Simulation summary

At the r2SCAN+U level, epsilon-TiO shows a G of 134 GPa and an elastic modulus of 326 GPa.

According to r2SCAN, Y6FeSb2 (Pmm2, #25) has an average volume per atom of 27.6 Å3/atom. As measured, Y6FeSb2 (P-62m) has a volume of 26.85 Å³/atom (diffraction).